crystal  space group  system  method  theoretical minimum direct energy gap [eV]  experiment
Mg2CdO3  P-3m1  -  DD-r2SCANH  5.083  -
ordered Cd0.5Mg0.5Se  Pmc21  -  PBEsol  1.502  -
SnHfO4  Pmmm  on the lattice of SnGeO4  HSE06  5.324  -
Ga3BP4  R3m  under uniaxial strain of +2% in the [0001] direction, other dimensions fixed  GW (G0W0 from HSE06)  1.871  -
Ga2S2Te  I41md  (110)-plane biaxial strain: +0.75%  r2SCAN50  5.522  -
ordered MgSe0.75Te0.25  Cm  +0.5% strain applied along the [010] axis  r2SCANh+SOC  3.050  -
BaZnTe2O7  Ama2  (001)-plane biaxial strain: -2%  DD-r2SCANH  4.846  -
ordered GaP0.4As0.6  I-4m2  -  HSE06  1.881  GaP0.4As0.6 (alloy, F-43m): band gap 1.91 eV (300 K)
RbSc2Cl7  Cmmm  +3% biaxial strain in the (001) plane  r2SCAN  2.842  -
reidite (ZrSiO4)  I41/a  at 5 GPa  HSE06  6.126  -
Ca2ScNbO6  R-3  at the lattice parameters of Sr2ScNbO6  HSE06  4.814  -
Mg3Se2Te  I-4m2  -  SCAN  2.730  -
germanium tetrafluoride  I-43m  pressurized to 6 GPa  PBEsol0  8.611  -
SiAsH  P3m1  -  DD-PBE0  3.670  -
Ga2AlPSb2  P3m1  -  TPSSh  0.805  -
Ag2SnF6  P-31m  on the lattice of Na2SnF6  DD-r2SCANH  5.308  -